First-principles data

Within a Pourbaix diagram (r2SCAN, with tabulated energies of ions and oxides), Ge3 Pt1 Sr1 [I4mm, #107] (pH: 7) is found to have a ΔG$_{pbx}$ (pH 7, −0.5 V) of 0.760 eV/atom, a mole fraction of constituent elements other than O and H leached or evolved as gas at −0.5 V, pH 7 of 70 % and a volume of oxygen-bearing solid decomposition products relative to the original volume at −0.5 V and pH 7 of 0.00.

Within a Pourbaix diagram (r2SCAN, with tabulated energies of ions and oxides), Cu3 Mg2 Rh1 [R$\bar{3}$m, #166] (pH: 7) is found to have a ΔG$_{pbx}$ (pH 7, −0.5 V) of 0.930 eV/atom, a mole fraction of constituent elements other than O and H leached or evolved as gas at −0.5 V, pH 7 of 33 % and a volume of oxygen-bearing solid decomposition products relative to the original volume at −0.5 V and pH 7 of 0.00.